KAg3GaTa3O12(3-2-12) surface (R-3, No. 148) by DFT-r2SCAN -> surface energy 0.99 J/m2
SrPtO3 (Pnma) by DFT-r2SCAN -> density 8.78 g/cc, E_compound − E_competing phases 59 meV per atom, E_coh 4.86 eV atom⁻¹
Hf5As2N4(0001) surface (R-3m, No. 166) by DFT-r2SCAN -> surface energy 0.03 J/m2
Magnéli phase V5O9 (P-1, No. 2) by DFT-r2SCAN -> magnetization M 0.50 μB per atom
AgInSn2Se2S4 (I4_1/amd, No. 141) by DFT-r2SCAN -> calculated Eg 0.97 eV
BeGa2O4 (Pnma), (121) surface by r2SCAN+rVV10 -> surface energy 1.78 J/m2
YNi4Zn2 (I4/mmm, No. 139) by DFT-r2SCAN -> magnetization M 0.00 μB per atom
Ca7La16BeSn8O48 (R3, No. 146) by DFT-HSE06 -> enthalpy of formation -2.87 eV atom⁻¹
Zn(OH)F (Pnma, No. 62) by DFT-HSE06 -> volume per atom 9.6 Å³ per atom [experimental value: volume = 9.38 Å³/atom (diffraction)]
Hg35CdO35(O3) (P1, No. 1) by DFT-HSE06 -> calculated Eg 2.46 eV
Ca5TeS4 (R-3m, No. 166) by DFT-r2SCAN -> volume per atom 24.8 Å³ per atom
Ti5S8 (C2/m, No. 12) by DFT-r2SCAN -> enthalpy of formation -1.61 eV atom⁻¹
Ba2As (R-3m, No. 166) by vdW-DF-cx -> calculated Eg 0.00 eV
MnV2O7 (R-3, No. 148) by r2SCAN+U -> volume per atom 15.2 Å³ per atom
KSnP (P6_3mc, No. 186) by the study of doping limits (r2SCAN, against HSE06's band edges) -> p-type dopability limit above the valence band edge -0.81 eV, EC − EF at the n-type doping limit -0.07 eV
TlLuCoTeO7 (Imma, No. 74) by r2SCAN+U -> magnetization M 0.00 μB per atom